DFT results

hybrid DFT (HSE06) predicts that Mg2ZnSeS2 (Cmc21) has a theoretical minimum direct band gap of 3.78 eV, a theoretical SOC-corrected band gap of 3.71 eV, a ρ_calc of 3.11 g/cm^3 and an energy above the convex hull of competing phases of 29 meV/atom.
DFT (r2SCAN) gives ScTiCN (R3m) a ρ_calc of 4.57 g/cm^3, an energy above the convex hull of competing phases of 140 meV/atom, a cohesive energy Ec of 6.71 eV/atom and a Fermi-level density of states of 0.09 per eV per atom.
r²SCAN+rVV10 predicts that orthorhombic MgAuZn (Pnma) has a theoretical energy gap of 0.00 eV.
r²SCAN+rVV10 predicts that NdDyTe2 (R3m) has a bulk modulus B of 67 GPa.
r²SCAN+rVV10 gives a (1 1 2) slab of delta-CaTeO3 a surface energy γ of 0.64 J/m².
DFT (r2SCAN) gives orthorhombic Nb3B4 (Immm) (non-spin-polarized) a ΔEf of -0.84 eV/atom.
r²SCAN+rVV10 gives orthorhombic Sr2SiSe4 (Ama2) a ρ_calc of 4.35 g/cm^3, an energy above the convex hull of competing phases of 10 meV/atom and a cohesive energy Ec of 4.39 eV/atom.
r²SCAN+rVV10 gives rhombohedral Ca7TeBr12 (R-3) a rigidity modulus of 9 GPa and a tensile modulus of 23 GPa.
hybrid DFT (HSE06) gives zircon-type LaVO4 a theoretical minimum direct band gap of 4.60 eV.
the study of a defect (r²SCAN, against HSE06's band edges) predicts that the point defect Lu_Bi in orthorhombic Bi4O4Se3 (Amm2) has an E_f(defect) at EF = (EV + EC)/2 for the most favorable chemical potentials of 0.60 eV.
DFT (LDA) predicts that rhombohedral Li2Mg2Cu (R-3m) has a bulk modulus B of 43 GPa.
In experiments on PrPO4 (P21/c), the shear modulus is 64 GPa (polycrystal) and the Young's modulus is 164 GPa (polycrystal). DFT (r2SCAN) predicts that tetragonal PrPO4 (I41/amd) has a rigidity modulus of 45 GPa and a tensile modulus of 120 GPa.